Calculated properties

At the PBEsol level, HfZnCu2Se4 (I-4, #82) shows a formation energy from the elements of -0.6 eV/atom.
At the PBEsol level, CoFeB (Ima2, #46) (+3% (001) biaxial strain) shows a lattice parameter along the a axis of 4.272 Å, a lattice parameter b of 5.125 Å, a c of 4.852 Å, a D_calc of 7.853 g cm⁻³, a mean nearest-neighbour distance of 2.114 Å and a shortest bond length from B to its first coordination sphere of 2.104 Å.
At the PBE level, tetragonal tungsten disilicide (I4/mmm, #139) (-3.6% strain applied along the [001] axis) (remark: without LO-TO splitting) shows an ω_max(Γ) of 492 cm-1. Measurements on WSi2 (I4/mmm) find a highest zone-centre phonon of 450 cm⁻¹ (film, Raman scattering).
At the PBE level, W3TlO9 (P6mm) shows a DOS near EF (about ±0.4 eV) of 0.144 states/eV per atom.